Simulation summary

According to Buckingham (force field), rutile TiO2 (+3% uniaxial strain parallel to [001]) has an energy difference ΔE with respect to the unstrained lattice of 9.976 meV per atom and an axial stress under uniaxial loading (tensile positive) of 10.47 GPa. At the PET-OMat-S (machine-learned potential) level, Co3PtSi4 in R3, #146 shows a B0 of 207 GPa. At the r2SCAN+rVV10 level, CdH2O2 in P-3m1 shows a directional harmonic mean hole mass ⟨1/mh*⟩⁻¹ of 1.137 m_0. At the DFT-PBEsol level, antiperovskite Mn3GaC in Pm-3m (spins alternating (111) planes) shows a cell volume per atom of 11 Å^3/atom. Experimentally, Mn3GaC (Pm-3m) has a volume of 11.83 Å³/atom (diffraction).